Simulation summary

Calculations on RbAgUS<sub>3</sub> (Cmcm) with r²SCAN+rVV10 yield a volume of 25.7 Å³/atom. As measured, it has a volume of 25.76 Å³/atom (153 K, diffraction).
Calculations on BiRuO<sub>4</sub> (C2/c) with r²SCAN yield a volume of 12.4 Å³/atom.
Calculations on ScSbSe<sub>3</sub> (R3m) with r²SCAN+rVV10 yield a volume of 25.5 Å³/atom.
Calculations on LaScGe2O7 (C2) with r²SCAN yield a volume of 13.7 Å³/atom.
Calculations on Sr2TaVO6 (I4/m) with r²SCAN+U yield a volume of 12.4 Å³/atom.
Calculations on PrBi<sub>2</sub>O<sub>4</sub>Cl (P4/mmm) with r²SCAN yield a volume of 17.7 Å³/atom. In experiments on PrBi2O4Cl (P4/mmm), the volume is 17.28 Å³/atom (diffraction).
With r²SCAN, we obtain for RuTeSe (P213) a volume of 20.0 Å³/atom.
Calculations on Zn2O(SO4) (C2/m) with r²SCAN yield a volume of 12.4 Å³/atom.
With r²SCAN, we obtain for Bi<sub>4</sub>V<sub>2</sub>O<sub>11</sub> (Cm) a volume of 15.1 Å³/atom.
With r²SCAN+U, we obtain for V<sub>4</sub>OF<sub>11</sub> (P1) a volume of 12.4 Å³/atom.
Calculations on LiRhF<sub>6</sub> (R-3) with r²SCAN yield a volume of 12.0 Å³/atom. In experiments on it, the volume is 12.33 Å³/atom (diffraction).
With r²SCAN, we obtain for CsZn2HP2O8 (Cmce) a volume of 14.6 Å³/atom.
Calculations on Cu<sub>2</sub>ZrS<sub>3</sub> (C2/m) with r²SCAN yield a volume of 18.8 Å³/atom.
Calculations on LiBeAs (P4/nmm) with r²SCAN yield a volume of 14.4 Å³/atom. In experiments on it, the volume is 14.57 Å³/atom (diffraction).
Calculations on Cu2InAlSe3S (P1) with r²SCAN yield a volume of 22.2 Å³/atom.
With r²SCAN, we obtain for double perovskite Ba<sub>2</sub>YBiO<sub>6</sub> a volume of 15.9 Å³/atom. Experimentally, it has a volume of 15.73 Å³/atom (diffraction).
With r²SCAN, we obtain for MgBeSn<sub>2</sub>P<sub>4</sub> (I-4) a volume of 22.3 Å³/atom.
Calculations on CaLaMgAl<sub>2</sub>Si<sub>3</sub>O<sub>12</sub>(OH) (P2<sub>1</sub>/m) with r²SCAN yield a volume of 10.6 Å³/atom.
Calculations on Mn<sub>2</sub>As (P4/nmm) with r²SCAN yield a volume of 15.7 Å³/atom. As measured, it has a volume of 14.86 Å³/atom (diffraction).
With r²SCAN+rVV10, we obtain for PbAl(OH)<sub>2</sub>F<sub>3</sub> (P-1) a volume of 10.8 Å³/atom. Measurements on PbAl(OH)2F3 (P-1) find a volume of 11.03 Å³/atom (diffraction).
With r²SCAN, we obtain for Ba<sub>3</sub>Ge<sub>6</sub>O<sub>9</sub>N<sub>4</sub> (P3) a volume of 15.6 Å³/atom.
Calculations on Fe2SiO4 (Pnma) with r²SCAN+U yield a volume of 11.1 Å³/atom. As measured, Fe2SiO4 (Pnma) has a volume of 10.96 Å³/atom (296 K, diffraction).
With r²SCAN+rVV10, we obtain for Ba<sub>2</sub>Bi<sub>2</sub>O<sub>2</sub>Te<sub>3</sub> (C2/m) a volume of 30.0 Å³/atom.
Calculations on Al<sub>2</sub>S<sub>3</sub> (R-3c) with r²SCAN yield a volume of 17.2 Å³/atom.